Simulation summary

We ran evGW0@r²SCAN on MgZn3Te4 (P-43m) (under biaxial strain of -3% in the (110) plane) and found that its computed band gap is 2.59 eV. In experiments on unstrained MgZn3Te4 (alloy, F-43m), the band gap is 2.4 eV (UV-vis-NIR transmittance).
We ran rev-vdW-DF2 on NaLuS2 (R-3m) (+3% biaxial strain in the (0001) plane) and found that its volume is 22.3 Å³/atom. Measurements on unstrained NaLuS2 (R-3m) find a volume of 21.69 Å³/atom (300 K, diffraction).
We ran LDA (VWN) on Hf2ZrNbN4 (P-6m2) and found that its density of states within about 0.2 eV of the Fermi level is 0.370 states/eV per atom.
We ran r2SCAN on AgBS2 (I-42d) (under biaxial strain of -1% in the (001) plane) and found that its energy relative to the unstrained cell is 1.158 meV/atom and its mean in-plane stress, positive in tension is -1.124 GPa.
When Ti3Ir2Pt (P4/mmm) (under biaxial strain of +1.2% in the (001) plane) is calculated with r2SCAN, the lattice constant a is 2.923 Å, the lattice constant c is 10.70 Å, the density is 13.14 g/cm³, the mean distance to the nearest neighbour is 2.711 Å, the shortest distance from Pt to its first shell of neighbours is 2.800 Å and the longest distance from Pt to its first shell of neighbours is 2.923 Å.
We ran PBEsol on Hf3BN2 (Immm) (-2.25% (001) biaxial strain, out-of-plane dimension fixed) and found that its density of states within about 0.2 eV of the Fermi level is 0.244 states/eV per atom, its energy relative to the unstrained cell is 24.32 meV/atom and its mean in-plane stress, positive in tension is -15.02 GPa.
We ran r2SCAN on BaSr3Al8 (P3m1) and found that its volume is 24.2 Å³/atom.
We ran MS0 on AuCu (I4_1/amd) and found that its density of states within about 0.2 eV of the Fermi level is 0.294 states/eV per atom and its mean Fermi velocity is 10.30 10⁵ m/s.
We ran PBEsol on AlB2-type CrB2 (P6/mmm) (remark: without LO-TO splitting) and found that its highest zone-center phonon is 949 cm-1.
When α-SnSe (Pnma) (+1.6% uniaxial strain along [100]) is calculated with evGW@r²SCAN, the computed band gap is 1.04 eV. Measurements on unstrained SnSe (orthorhombic, Pnma) find a band gap of 0.9 eV.
We ran HSE06 on Cu2O (Pn-3m) and found that its computed band gap is 2.05 eV. Measurements on Cu2O (Pn-3m) find a band gap of 2.17 eV (300 K, direct).
We ran HSE06 on Hf3WO8 (Immm) (remark: doubtful) and found that its computed band gap is 0.91 eV.
We ran HSE06 on HfZrSi2As2 (P4mm) (with the lattice vectors of HfZrGe2As2) (remark: doubtful) and found that its density of states within about 0.2 eV of the Fermi level is 0.265 states/eV per atom.
When gamma′-Ni3Al (Pm-3m) (+1.6% biaxial strain in the (001) plane, other dimensions held) is calculated with EAM (force field), the lowest optical phonon at the zone centre (negative if imaginary) is 204.8 cm⁻¹.
We ran GW (G0W0 from r²SCAN) on Ca3Cd2Se4Te (Cm) and found that its computed band gap is 2.25 eV.
When MgHfRuPt (F-43m) is calculated with PET-MAD-S 1.6 (machine-learned potential), the longitudinal speed of sound in a polycrystal is 4.328 km/s, the transverse speed of sound in a polycrystal is 2.204 km/s and the elastic Debye temperature is 290.9 K.
When K2GaBiO4 (P2/m) is calculated with HISS+SOC, the electron effective mass is 0.63 m_e.
We ran mBEEF on ZnY4Se7 (Cm) (remark: doubtful: it includes the strain energy of another functional's geometry) and found that its formation energy is -1.75 eV/atom.
We ran optB86b-vdW on ScSeF (Cmcm) (remark: doubtful: it includes the strain energy of another functional's geometry) and found that its formation energy is -2.74 eV/atom.
When Pt7Ga (Fm-3m) is calculated with r2SCAN, the electron-phonon coupling constant λ is 0.605 and the electrons' mean free path at 300 K is 3.139 nm.
When CdIn2SnO6 (R3) (+3% [1-100] uniaxial strain) is calculated with r2SCAN, the computed band gap is 1.50 eV.
When Ga3AlAs3Sb (Amm2) is calculated with GFN1-xTB (tight binding), the bulk modulus is 58 GPa.
We ran HSE06 on ZrSnO4 (I-4m2) (under biaxial strain of +2.4% in the (001) plane) and found that its computed band gap is 4.69 eV.
When RuCo3Al4 (P4/mmm) is calculated with HISS, the lowest optical phonon at the zone centre (negative if imaginary) is 127.4 cm⁻¹.
When Mg2HfO4 (C2/m) is calculated with r2SCAN, the formation energy is -3.24 eV/atom.
When InAl4P5 (R3m) is calculated with GFN1-xTB (tight binding), the lowest optical phonon at the zone centre (negative if imaginary) is 43.06 cm⁻¹.
When TaW2MoP4 (C2) is calculated with optB88-vdW, the density of states within about 0.2 eV of the Fermi level is 0.516 states/eV per atom.
We ran PBEsol on LiAlS2 (lithium aluminum disulfide) (R-3m) and found that its long-wavelength refractive index (mean over directions) is 2.441 and its birefringence (extraordinary less ordinary index) is -0.189.
When BaCaAg2Sn2 (Imm2) is calculated with PBEsol, the formation energy is -0.55 eV/atom.
We ran PBEsol on K2MgI4 (I4/mmm) and found that its formation energy is -1.41 eV/atom.
We ran PET-MAD-S 1.6 (machine-learned potential) on BaMg2ZnGa (I4mm) and found that its elastic constant C44 is 23.33 GPa, its Poisson's ratio (Hill average) is 0.311, its longitudinal speed of sound in a polycrystal is 3.559 km/s, its transverse speed of sound in a polycrystal is 1.865 km/s and its elastic Debye temperature is 210.0 K.
When Mg2Zn2SeTe3 (P-4m2) (applied [100]–[001] shear of +2.25%) is calculated with PBEsol, the lowest optical phonon at the zone centre (negative if imaginary) is 36.79 cm⁻¹, the mean electronic relative permittivity is 6.876 and the long-wavelength refractive index (mean over directions) is 2.622.